DFT results

When MgZnGa₄O₈ [F-43m] is calculated with revPBE (remark: doubtful: it includes the strain energy of another functional's geometry), the E_f is -1.8 eV/atom. When Pb₃Zr₂O₇ [I4/mmm] (pressure: 12 GPa) is calculated with DFT (PBEsol), the calculated min. direct gap is 1.981 eV. When CaLa2TiO6 [P21/c] is calculated with DFT (PBEsol), the E_f is -3.4 eV/atom. When Li4Cl3Br [Cmmm] is calculated with DFT (PBE), the directional harmonic mean hole mass ⟨1/mh*⟩⁻¹ is 0.905 m_0, the G_Hill is 19.18 GPa and the E_VRH is 47.84 GPa. When a 2D form of BiSbSeTe₂ is calculated with DFT (PBEsol), the nearest-neighbor distance averaged over all atoms is 2.992 Å, the thickness d from the bottommost to the topmost atom is 7.114 Å, the unit-cell edge length a is 4.203 Å and the ⟨d⟩ from the Bi site to its 6 NNs is 3.038 Å. When PdAgCu₂ [P4/mmm] (+1.5% equibiaxial strain in (001)) is calculated with DFT (PBEsol), the unit-cell edge length a is 3.993 Å, the c is 3.397 Å, the mass density is 10.47 g/cm³, the nearest-neighbor distance averaged over all atoms is 2.621 Å, the minimum distance from Cu to its nearest neighbors is 2.621 Å and the maximum first-shell Cu–neighbour separation r_max is 2.823 Å. When Pt₂CuAl₆ [P-3m1] (pressure: 4 GPa) is calculated with DFT (r2SCAN), the calculated energy gap is 0.0 eV. When Sn₂Si₄C₃Ge₃ [Cm] is calculated with DFT (LDA), the D(E) averaged from about 0.4 eV below to about 0.4 eV above EF is 0.153 states/eV per atom. When AlBN₂ [P3m1] (-1% equibiaxial strain in (0001)) is calculated with HSE06@PBE, the calculated min. direct gap is 6.263 eV. When CrFeRh2 [Pmmm] is calculated with DFT (PBEsol) (remark: doubtful), the volume per atom is 13 A^3/atom. We ran DFT (PBEsol) on Ba₂LaNbO₆ [C2/m] (-2.4% equibiaxial strain in (010)) and found that its volume per atom is 15 A^3/atom. As measured, unstrained Ba2LaNbO6 (C2/m) has a volume of 15.61 Å³/atom (300 K, diffraction). When Ge₃Cl₈ [P2₁/c] (+0.8% [010] uniaxial strain) is calculated with DFT (LDA) (remark: doubtful), the me* is 1.44 m_0. When LiSbTe₂ [Fd-3m] is calculated with SCAN (remark: doubtful: it includes the strain energy of another functional's geometry), the E_f is -0.5 eV/atom. We ran DFT (PBEsol) on AgCu₇O₄ [C2/m] (+3% equibiaxial strain in (001)) and found that its volume per atom is 13 A^3/atom. When SrPbAl₄Te₈ [P422] is calculated with DFT (PBEsol), the me* is 0.27 m_0. We ran optB88-vdW on lithium niobite (LiNbO₂) ((11-20) biaxial strain, ε∥ = +2%, ε⊥ = 0) and found that its directional harmonic mean hole mass ⟨1/mh*⟩⁻¹ is 0.678 m_0.